{"compound": "Na2GeB3", "space_group": "R-3m", "method": "r²SCAN", "volume [Å³/atom]": 15.1}
{"compound": "Ir5Cd2ZnB2", "space_group": "P4/mbm", "method": "PBE", "volume [Å³/atom]": 13.8}
{"compound": "CsAlF4", "space_group": "I4_1/amd", "method": "HSE06", "theoretical band gap [eV]": 8.98}
{"compound": "ordered MnNiAs0.75P0.25", "space_group": "P-43m", "method": "r²SCAN", "theoretical band gap [eV]": 0.00}
{"compound": "Mn4Ni3Pt", "space_group": "I4/mmm", "method": "r²SCAN", "theoretical band gap [eV]": 0.00}
{"compound": "AgBiSCl2", "space_group": "Cmcm", "method": "r2SCAN+D4", "density [g/cm³]": 5.84, "energy above competing phases [meV/atom]": -24}
{"compound": "Rb3CoF6", "space_group": "C2/m", "method": "r2SCAN+U", "formation energy [eV/atom]": -2.73}
{"compound": "Sr11Bi3N3Te2", "space_group": "P4mm", "method": "r²SCAN", "formation energy [eV/atom]": -1.24}
{"compound": "potarite (PdHg)", "space_group": "P4/mmm", "method": "r²SCAN", "volume [Å³/atom]": 17.5, "measured": "volume = 16.95 Å³/atom (diffraction)"}
{"compound": "LiSrF3", "space_group": "Pnma", "method": "r2SCAN+rVV10", "magnetic moment [μB/atom]": 0.00}
{"compound": "CsMnNbO4", "space_group": "I-4", "method": "r2SCAN+U", "theoretical band gap [eV]": 3.40}
{"compound": "PbI2", "space_group": "Fd-3m", "method": "PBE", "magnetic moment [μB/atom]": 0.00}
{"compound": "Na2C2O4", "space_group": "P-1", "system": "element: Na", "method": "r²SCAN", "field gradient Vzz at Na [10²¹ V/m²]": 0.93, "asymmetry η of the gradient at Na": 0.32, "quadrupole coupling of ²³Na [MHz]": 2.34, "quadrupole resonance frequency of ²³Na [MHz]": 1.19}
{"compound": "MnO", "space_group": "Pmn2_1", "method": "r²SCAN", "formation energy [eV/atom]": -1.85, "measured": "MnO (cubic, Fm-3m): formation enthalpy = -385.1 kJ/mol (298 K)"}
{"compound": "Rb2LiAsO4", "space_group": "Cmc2_1", "method": "r²SCAN", "formation energy [eV/atom]": -1.94}
{"compound": "LuFeNi2B2", "space_group": "Cmmm", "method": "r²SCAN", "bulk modulus [GPa]": 209}